According to DFT (r2SCAN), a (11-20) slab of rhombohedral BaRh₂Sb (R-3m) (t_film = 9.0 Å) has an electronic density of states near the Fermi level (within about 0.2 eV) of 0.453 states/eV per atom.
According to MGGAC, tetragonal ScNbCo₂ (P4/mmm) has a net magnetic moment μ of 0.54 Bohr magnetons per atom.
At the r2SCAN+D3(BJ) level, Ni at the vanadium position (4-fold site) in β-V₂O₅ (P2₁/m) (site fraction 1/8) (remark: doubtful: two programs disagree under rVV10) shows a c lattice constant of 7.083 Å.
At the DFT (r2SCAN) level, BaPbCu4O4 (I-4m2) shows a CBM effective mass of 0.81 m_0.
At the hybrid DFT (HSE06) level, a (1 1 0) slab of tetragonal ScPt₂Zn (P4/mmm) (t_film = 7.0 Å) (remark: doubtful: it includes the strain energy of another functional's geometry) shows a γ_surf of 1.21 J/m^2.
According to DFT (r2SCAN), a (0 1 0) slab of monoclinic ordered In₀.₂₅Ga₀.₇₅P₀.₅As₀.₅ (Cm) (t_film = 8.0 Å) has a mean distance to the closest neighbouring atom of 2.385 Å, a slab thickness d between the centres of the outermost atoms of 6.567 Å and a shortest nearest-neighbor distance of 2.317 Å.
At the N12 level, a film with its surfaces parallel to the (101) planes of Zr₅Ga₃ (approximately 7 Å thick, with In on the outermost Ga sites) shows an electronic density of states near the Fermi level (within about 0.2 eV) of 1.226 states/eV per atom.
According to DFT (PBEsol), neutral Cu on the Si site (next to 4 Ir and 1 Si) in orthorhombic Sr₂Ir₂CuSi₃ (Amm2) (32-atom host supercell) has an electronic density of states near the Fermi level (within about 0.4 eV) of 0.440 states/eV per atom.
At the hybrid DFT (HSE06) level, trigonal AgAl₅ (P-3m1) shows an electronic density of states near the Fermi level (within about 0.2 eV) of 0.359 states/eV per atom.
According to SCAN+rVV10, trigonal BaSrNiF₆ (P3m1) has a net magnetic moment μ of 0.22 Bohr magnetons per atom.
At the r2SCAN+D3(BJ) level, an isolated sheet of monoclinic ZrTi₂Se₆ (C2/m) (2L) shows a work function Φ of 5.50 eV.
According to r2SCAN+D4, tetragonal MgCu₂Zn₄ (I4/mmm) has an electronic density of states near the Fermi level (within about 0.2 eV) of 0.293 states/eV per atom.
At the DFT (PBEsol) level, a (1 1 0) slab of orthorhombic SrScCuSSe₂ (Cmcm) (t_film = 11.2 Å) shows a conduction band minimum below the vacuum level of 3.72 eV.
At the PET-OMat-S (machine-learned potential) level, orthorhombic Au₃Bi₃In₂ (Pmmm) shows a mean atomic volume of 24.9 A^3/atom.
According to OFR2, a neutral Zr vacancy in HfZrBi (I4mm) (27-atom cell, from the pure elements) (remark: doubtful: it includes the strain energy of another functional's geometry) has an E_f of 1.93 eV.
According to HISS, Sr2RuRhSi2 (P-4m2) has an electronic density of states near the Fermi level (within about 0.4 eV) of 0.414 states/eV per atom.
According to DFT (PBEsol), an isolated sheet of monoclinic AsP (C2/m) (3L) has a calculated VBM–CBM gap of 0.29 eV. Experiment gives bulk AsP (alloy, Cmce) a band gap of 0.23 eV (FTIR absorption).
According to HISS, a neutral Ga-on-P antisite (site 1 of 4) in GaAl5P4As2 (P3m1) (36-atom cell) (remark: doubtful: the moment doesn't fit the electron count, so bands are partly filled on this k-mesh) has a calculated widest gap in the density of states around EF of 0.725 eV, a calculated energy of the lowest unoccupied state relative to the highest occupied state of 0.000 eV, a total spin moment ms of the cell of 1 μB and a highest spin moment of any atom of 0.175 μB.
According to DFT (r2SCAN), orthorhombic Y₃Si₄ (Cmcm) has an electronic density of states near the Fermi level (within about 0.4 eV) of 0.337 states/eV per atom.
At the hybrid DFT (HSE06) level, Ni substituting for Co (site 1 of 3) in RuCo5Al6 (C2/m) (1 in 15) shows a ΔE_sub of -0.40 eV.
At the OFR2 level, As substituting for N (site 2 of 2) in MgSc3N (P1) (1 in 6) shows an electronic density of states near the Fermi level (within about 0.4 eV) of 0.934 states/eV per atom.
According to DFT (PBEsol), a (0 0 1) slab of monoclinic RbNaZnS₂ (C2/c) (t_film = 10.6 Å) has a conduction band minimum below the vacuum level of 2.28 eV.
At the SG4 level, Ga at the Nb position (4-fold site) in tetragonal Nb₃Si₂ (P4/mbm) (site fraction 1/18) shows an electronic density of states near the Fermi level (within about 0.4 eV) of 0.509 states/eV per atom.
At the optB86b-vdW level, In at the Zn position (9-fold site) in hexagonal Pt₂Zn₃Ge₂ (P6₃/mmc) (site fraction 1/18) shows an electronic density of states near the Fermi level (within about 0.4 eV) of 0.292 states/eV per atom.
At the DFT (PBEsol) level, trigonal Be₃ZnCd₂Se₃Te₃ (P31m) (remark: doubtful) shows a total (electronic + ionic) dielectric constant of 9.6.
At the DFT (r2SCAN) level, Ta5Si3 (Fmmm) shows a lattice constant a of 9.231 Å, a b lattice parameter of 9.233 Å and a c lattice constant of 11.86 Å.
According to SevenNet-0 (machine-learned potential), a (0 0 1) slab of monoclinic Sc₅S₂ (C2/c) (t_film = 12.4 Å) has a γ_surf of 1.03 J/m^2.
According to hybrid DFT (HSE06), a (001) film of EuVO4 (about 11 Å thick) has a valence band maximum below the vacuum level of 8.20 eV.
At the DFT (PBEsol) level, a (11-20) film of NbInS2 (about 8 Å thick, with V for the outermost Nb) shows a net magnetic moment μ of 0.15 Bohr magnetons per atom.
At the WC level, a (0 1 0) slab of monoclinic La₃FeAu (C2/m) (t_film = 5.7 Å) shows a work function Φ of 1.87 eV.
At the PET-OMat-S (machine-learned potential) level, Cd substituting for Al (12-fold site) in Ti6Ni7Al16 (Fm-3m) (1 in 16) shows a ΔE_sub of 1.70 eV.
According to PET-OMat-S (machine-learned potential), orthorhombic BaCaZnP₂ (Cmc2₁) has a ΔHf of -0.98 eV atom⁻¹.